First-principles data

OsTlO<sub>3</sub> (R-3, No. 148)
functional: r2SCAN
formation energy per atom: -0.96 eV per atom

PbSi<sub>2</sub>Ge<sub>3</sub> (C222<sub>1</sub>, No. 20)
functional: PET-OMat-S (machine-learned potential)
G<sub>H</sub>: 36.65 GPa
Young's modulus (Voigt–Reuss–Hill average): 90.25 GPa
maximum zone-centre vibrational frequency of the computational cell: 370.6 cm^-1
VRH Poisson's ratio: 0.231
longitudinal sound velocity v<sub>l</sub> (polycrystalline): 4.440 km/s
S-wave velocity of the polycrystalline material: 2.625 km/s

Rb<sub>2</sub>NbSeCl<sub>5</sub> (I4mm, No. 107), point defect Mo<sub>Nb</sub>, 1 out of 4
functional: MACE-MPA-0 (machine-learned potential)
ΔE<sub>sub</sub>: 2.37 eV

ScZr<sub>12</sub>Zn<sub>3</sub> (P4/mmm, No. 123), point defect W<sub>Zr</sub> (site 3 of 5), 1 out of 24
functional: r2SCAN
density of states within about 0.4 eV of the Fermi energy: 1.026 states/eV per atom

Sc4SiSe3 (I4/mmm), (100) surface, 13.5 Å film
functional: HSEsol
electron work function: 3.20 eV

CsRbAuP (Ama2, No. 40)
functional: LDA
electron effective mass: 0.46 m_e

Fe<sub>2</sub>CoGe (F-43m, No. 216), (110) face, 4.0 Å slab
functional: HSE06
net magnetic moment μ: 2.04 μB/atom

Hf<sub>2</sub>Sn<sub>3</sub>Se<sub>10</sub> (C2/m, No. 12), two-dimensional (2D) nanosheet, 2 monolayers
functional: optB88-vdW
density of states within about 0.2 eV of the Fermi energy: 0.298 states/eV per atom

Rh<sub>8</sub>Ni (I4/mmm, No. 139), (110) face, 22.5 Å slab
functional: MACE-MPA-0 (machine-learned potential)
surface energy: 2.29 J m-2

chalcopyrite silver gallium sulfide (I-42d, No. 122), point defect Cu<sub>Ag</sub>, 1 out of 8
functional: r2SCAN
ΔE<sub>sub</sub>: -0.08 eV

NbMn<sub>4</sub>P<sub>2</sub> (P4<sub>2</sub>/mnm, No. 136), (001) face, 9.0 Å slab
functional: HISS
density of states within about 0.4 eV of the Fermi energy: 0.351 states/eV per atom

Cs<sub>2</sub>CaCdI<sub>6</sub> (P-3m1, No. 164), (10-10) face, 14.3 Å slab
functional: LDA
electron affinity: 3.31 eV

EuRhSi<sub>3</sub> (I4mm, No. 107)
functional: r2SCAN
density of states within about 0.2 eV of the Fermi energy: 0.666 states/eV per atom
spin polarisation in the vicinity of the Fermi level: 59.63 %
maximum site-projected spin moment: 6.367 Bohr magnetons

YTaO4 (I41/amd)
functional: MACE-MPA-0 (machine-learned potential)
formation energy per atom: -3.32 eV per atom
measured: YTaO4 (M' monoclinic, P2/c): formation enthalpy = -2067 kJ/mol (powder, 298 K, oxide melt solution calorimetry with literature oxide enthalpies)

In<sub>8</sub>Te<sub>2</sub>Se<sub>3</sub>S<sub>3</sub> (Cm, No. 8), two-dimensional (2D) nanosheet, 2 monolayers
functional: LDA
orientationally averaged effective hole mass (harmonic average): 2.743 m_e

In<sub>2</sub>Al (C2/c, No. 15), (001) face, 11.1 Å slab
functional: r2SCAN
surface energy: 0.50 J m-2

ordered W<sub>0.5</sub>Mo<sub>1.5</sub>C (P2, No. 3), neutral point defect V<sub>C</sub> (site 4 of 4), pure-element reservoirs, 24-atom supercell
functional: r2SCAN
E<sub>f</sub>: 1.05 eV

HfZr<sub>4</sub>Ag (P4/mmm, No. 123), neutral point defect V<sub>Hf</sub>, cell size N<sub>atoms</sub> = 24
functional: optB88-vdW
density of states within about 0.4 eV of the Fermi energy: 1.134 states/eV per atom

PrNiON (Pmmm, No. 47)
functional: PBEsol
V/N: 11.6 Å3/atom

Zr4Bi2Sb (I-42d), Sn substituting for Sb, 1 in 4
functional: r2SCAN
density of states within about 0.4 eV of the Fermi energy: 0.703 states/eV per atom

Sr<sub>2</sub>Mg<sub>3</sub>GaSn<sub>4</sub> (P-4m2, No. 115), neutral point defect Ga<sub>Sn</sub> (site 2 of 3), cell size N<sub>atoms</sub> = 30
functional: r2SCAN
remark: doubtful
density of states within about 0.4 eV of the Fermi energy: 0.271 states/eV per atom

BaCoSO (P2<sub>1</sub>/m, No. 11), point defect La<sub>Ba</sub>, 1 out of 8
functional: BEEF-vdW
remark: doubtful: it includes the strain energy of another functional's geometry
ΔE<sub>sub</sub>: -0.43 eV

AuAl<sub>7</sub> (Fm-3m, No. 225), point defect Zn<sub>Al</sub> (next to 12 Al), 1 out of 56
functional: PBEsol
remark: doubtful
density of states within about 0.4 eV of the Fermi energy: 0.387 states/eV per atom

CoNiAs (F-43m, No. 216), point defect Mn<sub>Co</sub>, 1 out of 8
functional: r2SCAN
ΔE<sub>sub</sub>: 0.36 eV